HfPt2S2Se4 (P3m1, no. 156), pressure: 1.5 GPa by HSE06+D3 -> volume 21 Å³/atom
Sr3Bi2Se6 (R-3m, no. 166) by MACE-MPA-0+D3(BJ) (machine-learned potential) -> bulk modulus 43 GPa
CaFeNiSi2 (I-4m2, no. 119), -1% (001) biaxial strain by r2SCAN-L -> energy relative to the unstrained cell 2.554 meV/atom, mean in-plane stress, positive in tension -2.602 GPa
C46H54Si2 (P-1, no. 2), pressure: 2 GPa by rVV10 -> volume 8 Å³/atom; vs measured: C46H54Si2 (P-1) at ambient pressure: volume 9.48 Å³/atom (123 K, diffraction)
ordered Hg0.5Mg0.5Se (Pmmn, no. 59) by r2SCAN+rVV10 -> density 5.881 g/cm³, mean distance to the nearest neighbour 2.626 Å, lattice constant a 4.122 Å, lattice constant b 4.205 Å, lattice constant c 12.47 Å, mean distance from the Hg site to its 5 nearest neighbours 2.912 Å
Rb4KNaAs2 (P-6m2, no. 187), lattice fixed to that of Rb4KNaSb2 by HLE17 -> calculated band gap 0.3 eV
CoPtNi6Si8 (Pm, no. 6), -2% (001) biaxial strain by r²SCAN -> volume 12 Å³/atom
Ba2SrIn3Ge3H3 (R3, no. 146) by r²SCAN -> onset of strong absorption (10 per μm) 1.384 eV, reflectance at 589 nm 46.27 %, refractive index at 589 nm 4.676, extinction coefficient at 589 nm 1.610, refractive index at 193 nm 0.858, extinction coefficient at 193 nm 1.803